Computed values

compound	symmetry	case	method	remark	result	experiment
R-niobium pentoxide	-	-3% uniaxial strain along [001]	SG4	-	average high-frequency dielectric constant 5.584; n∞ (orientational average) 2.363	unstrained Nb2O5 (B, C2/c): refractive index = 2.64 (at 632.8 nm)
Pb4SiGe5	Cm	-	r2SCAN	-	density 6.948 g cm⁻³; mean nearest-neighbour (NN) spacing 2.566 Å; a-axis lattice constant 22.42 Å; cell parameter along the b axis 4.337 Å; lattice parameter c 6.228 Å; angle β between the conventional lattice vectors a and c 105.6 °	-
tungstenite (tungsten disulfide)	P63/mmc	-	GFN1-xTB (tight binding)	doubtful: it relaxed to a cell whose proportions differ from the given one's by over 8%	V/N 17.1 Å³/atom	volume = 17.68 Å³/atom (diffraction)
Cs2CdZn2O4	C2/m	-	HSE06	-	calculated electronic band gap 2.71 eV	-